Simulation summary

| crystal | space group | case | theory | result | measured |
|---|---|---|---|---|---|
| CaMg2As2 | P-3m1, #164 | - | DFT (LDA) | V/N 22 Å³ per atom | volume = 23.26 Å³/atom (diffraction) |
| MoTiC2 | R-3m, #166 | - | PET-MAD-S 1.6 (machine-learned potential) | V/N 10 Å³ per atom | - |
| InP (indium monophosphide) | - | at 6 GPa | GLLB-SC | hole effective mass (harmonic mean over directions) 0.212 m_e | InP (F-43m) at ambient pressure: hole mass = 0.64 m_e |
| MgZn2O3 | I4/mmm, #139 | - | rigid-ion Morse (force field) | V/N 9 Å³ per atom | - |